DFT results

According to DFT (PBEsol), titanium monoselenide (P6<sub>3</sub>/mmc) (on the lattice of TiPo) has a lowest Γ-point phonon frequency excluding acoustic modes (imaginary reported as negative) of -67.24 cm⁻¹.

According to r2SCAN meta-GGA, GaMo<sub>3</sub>C<sub>2</sub> (P6<sub>3</sub>/mmc) has an elastic stiffness constant C<sub>33</sub> of 353.8 GPa, an elastic stiffness constant C<sub>44</sub> of 121.3 GPa, a Poisson's ratio (Hill) of 0.296, a speed of sound (longitudinal, polycrystalline) of 6.665 km/s, a v<sub>t</sub> (polycrystal) of 3.590 km/s and a θ<sub>D</sub> from elastic constants of 516.0 K.

At the CHGNet 0.3.0 (machine-learned potential) level, Ni<sub>3</sub>Co (P-6m2) (+1.5% biaxial strain in the (0001) plane, other dimensions held) shows an E<sub>strain</sub> of 6.327 meV atom⁻¹ and an average of the two in-plane principal stresses (tension taken as positive) of 6.075 GPa.

At the DFT (PBEsol) level, rock-salt yttrium monoselenide (Fm-3m) shows an atomic volume of 23.0 Å³/atom. Experimentally, it has a volume of 23.19 Å³/atom (diffraction).

At the r2SCAN meta-GGA level, Sc3Ti5P8 (R-3m) shows a DOS near E<sub>F</sub> (about ±0.4 eV) of 0.512 states/eV per atom.

At the r2SCAN meta-GGA level, L12 niobium trialuminide shows an atomic volume of 15.6 Å³/atom.

At the DFT (PBEsol) level, BaGd2Te3 (C2/m) shows a net spin moment of 0.00 μB per atom.

At the r2SCAN+rVV10 level, PoSe<sub>2</sub> (R-3m) (+1% uniaxial strain along [1-100]) shows an atomic volume of 29.6 Å³/atom.

According to AM05, AlCu<sub>2</sub>Nb (P4/mmm) has an atomic volume of 13.7 Å³/atom.

At the DFT-LDA level, SnNiLa<sub>2</sub>O<sub>6</sub> (P4/mmm) (at 4.5 GPa) shows a net spin moment of 0.06 μB per atom.

At the DFT-LDA level, quaternary Heusler CoFeCrGe (F-43m) (+0.8% biaxial strain in the (001) plane) shows an atomic volume of 10.9 Å³/atom.

According to SCAN, CrV<sub>4</sub> (R-3m) (-3% uniaxial strain along [0001], other dimensions held) has a computed energy gap of 0.00 eV.